tetragonal magnesium cadmium zinc oxide (Mg2CdZn2O5) (I-4m2) was studied in DFT (r2SCAN), where its atomic volume equals 13 A^3/atom.
cubic Sr4Te3S (Pm-3m) was studied in DFT (LDA), where its atomic volume equals 33 A^3/atom.
Within r2SCAN-L, rhombohedral In2Al5Sb6As (R3m) (-3% (0001) biaxial strain) is found to have an atomic volume of 29 A^3/atom.
orthorhombic potassium magnesium tin silicide (K4Mg2SnSi) (Amm2) was studied in mBEEF, where its atomic volume equals 37 A^3/atom.
Within PET-OMat-S (machine-learned potential), hexagonal intermetallic Au2SnBi (P-6m2) is found to have an atomic volume of 25 A^3/atom.
Within PET-MAD-S 1.6 (machine-learned potential), tetragonal strontium tantalum oxide (Sr2TaO4) (I4/mmm) (uniaxially strained by +3% along [100]) is found to have an atomic volume of 15 A^3/atom.
trigonal BaLuO6I (P312) was studied in DFT (PBEsol), where its atomic volume equals 16 A^3/atom.
Within SevenNet-l3i5 (machine-learned potential), tetragonal Pb5Ge3O8 (I4mm) is found to have an atomic volume of 19 A^3/atom.
Within DFT (PBEsol), trigonal intermetallic Mn2Ga3 (P-3m1) (-3.6% (0001) biaxial strain) is found to have an atomic volume of 13 A^3/atom.
Within rev-vdW-DF2, Ca2Al2Te5 (P-3m1) (-0.8% biaxial strain in the (0001) plane) is found to have an atomic volume of 32 A^3/atom.
TaWSSe3 (P-3m1) (at 8 GPa) was studied in rVV10, where its atomic volume equals 19 A^3/atom.
Within HSE06+D3, triclinic C9H11ClN2O (P-1) (P = 1 GPa) is found to have an atomic volume of 9 A^3/atom. Experiment gives C9H11ClN2O (P-1) at ambient pressure a volume of 10.41 Å³/atom (293 K, diffraction).
Within DFT (r2SCAN), trigonal Ga2AlBP3Sb (P3m1) (-0.75% (0001) biaxial strain) is found to have an atomic volume of 20 A^3/atom.
Within DFT (PBEsol), GaBi (Pm-3m) is found to have an atomic volume of 25 A^3/atom.
Within hybrid DFT (HSE06), hexagonal Ti4SnSiC2 (P-6m2) is found to have an atomic volume of 14 A^3/atom.
hexagonal SnHBr3 (P6_3) was studied in rVV10, where its atomic volume equals 31 A^3/atom.